First-principles data

Formula & Space group & System & measured & Method & Remark & Electron affinity χ [eV] \\
\hline
Pb$_{2}$Sn$_{2}$S$_{3}$Te (100) surface & P-1, triclinic & 6.9 Å film & - & r2SCAN+rVV10 & doubtful: the cells may differ in a second way, such as a distortion that only some of them made, so their differences needn't come from the stated change & 4.83 \\
ZrSe$_{2}$ (100) surface & Pca2$_{1}$, orthorhombic & 10.0 Å film & ZrSe2 (P-3m1): electron affinity 5.02 eV ((001) face, photoemission threshold minus known band gap) & GGA-PBEsol & - & 3.31 \\
CsCaI$_{3}$ (10-10) surface & R-3c, rhombohedral & 10.0 Å film & - & r²SCAN & - & 1.89 \\
RbMgCrBr6 & - & (11-20) film, about 10 Å thick, with Cl for the outermost Br & - & HSE06 & - & 4.94 \\